At the SevenNet-0 (machine-learned potential) level, Ni6FeMn (P4/mmm) shows an elastic tensor component C44 of 73.45 GPa.
At the BLYP level, ordered In0.5Ga0.5N (P3m1) shows an elastic tensor component C44 of 61.16 GPa.
At the MACE-MPA-0 (machine-learned potential) level, MgBe3O4 (I-42m) shows an elastic tensor component C44 of 134.1 GPa, a Poisson's ratio (Hill) of 0.266, a polycrystalline longitudinal sound velocity of 10.13 km s⁻¹, a speed of sound (shear waves, polycrystal) of 5.720 km s⁻¹ and a Debye temperature derived from elastic moduli of 939.6 K.
According to MACE-MPA-0+D3(BJ) (machine-learned potential), SnAl2CdO6 (P-3m1) has an elastic tensor component C44 of 65.49 GPa and a Poisson's ratio (Hill) of 0.315.
According to DFT (PBE), ordered In0.5Ga0.5Sb (P3m1) (remark: doubtful) has an elastic tensor component C44 of 17.99 GPa, a Poisson's ratio (Hill) of 0.288, a hardness (Vickers, empirical estimate) of 2.959 GPa, a polycrystalline longitudinal sound velocity of 3.511 km s⁻¹, a speed of sound (shear waves, polycrystal) of 1.916 km s⁻¹ and a Debye temperature derived from elastic moduli of 197.8 K.
According to Stillinger-Weber (force field), ordered Cd0.5Zn0.5Se (P3m1) has an elastic tensor component C44 of 24.48 GPa, a Poisson's ratio (Hill) of 0.286, a polycrystalline longitudinal sound velocity of 4.250 km s⁻¹, a speed of sound (shear waves, polycrystal) of 2.326 km s⁻¹ and a Debye temperature derived from elastic moduli of 263.9 K.
At the MACE-MPA-0 (machine-learned potential) level, Sc2In2AlN5 (R3m) shows an elastic tensor component C44 of 98.86 GPa, a Poisson's ratio (Hill) of 0.254, a polycrystalline longitudinal sound velocity of 7.455 km s⁻¹, a speed of sound (shear waves, polycrystal) of 4.282 km s⁻¹ and a Debye temperature derived from elastic moduli of 626.9 K.
When Li (Im-3m) is measured, the C44 is 9.6 GPa (single crystal) and the Poisson's ratio is 0.3734 (298 K, quasi-isotropic). At the optB88-vdW level, body-centered cubic Li shows an elastic tensor component C44 of 13.08 GPa and a Poisson's ratio (Hill) of 0.352.
Measurements on unstrained AlAs (F-43m) find a longitudinal speed of sound of 5.7 km/s (approximate, derived from GaAs/AlAs superlattice line frequencies with elastic model, along growth axis, Raman folded acoustic phonons). Measurements on unstrained AlAs (cubic, F-43m) find a Debye temperature of 417 K (300 K). Measurements on unstrained AlAs (zincblende, F-43m) find a Poisson's ratio of 0.3. According to GFN1-xTB (tight binding), WZ AlAs (at the lattice parameters of GaAs) has an elastic tensor component C44 of 20.78 GPa, a Poisson's ratio (Hill) of 0.193, a polycrystalline longitudinal sound velocity of 4.366 km s⁻¹, a speed of sound (shear waves, polycrystal) of 2.694 km s⁻¹ and a Debye temperature derived from elastic moduli of 306.4 K.
At the DFT (PBE) level, antifluorite Ir2P shows an elastic tensor component C44 of 38.40 GPa, a Poisson's ratio (Hill) of 0.362, a polycrystalline longitudinal sound velocity of 5.006 km s⁻¹, a speed of sound (shear waves, polycrystal) of 2.327 km s⁻¹ and a Debye temperature derived from elastic moduli of 319.8 K.
At the PET-OMAD-S (machine-learned potential) level, SnNbC2 (R3m) shows an elastic tensor component C44 of 26.63 GPa, a Poisson's ratio (Hill) of 0.362, a polycrystalline longitudinal sound velocity of 5.825 km s⁻¹, a speed of sound (shear waves, polycrystal) of 2.710 km s⁻¹ and a Debye temperature derived from elastic moduli of 368.5 K.
At the PET-OMat-S (machine-learned potential) level, ordered Sc0.5Ga0.5N (P3m1) (under 5 GPa pressure) shows an elastic tensor component C44 of 55.27 GPa, a Poisson's ratio (Hill) of 0.344, a polycrystalline longitudinal sound velocity of 7.194 km s⁻¹, a speed of sound (shear waves, polycrystal) of 3.509 km s⁻¹ and a Debye temperature derived from elastic moduli of 501.7 K.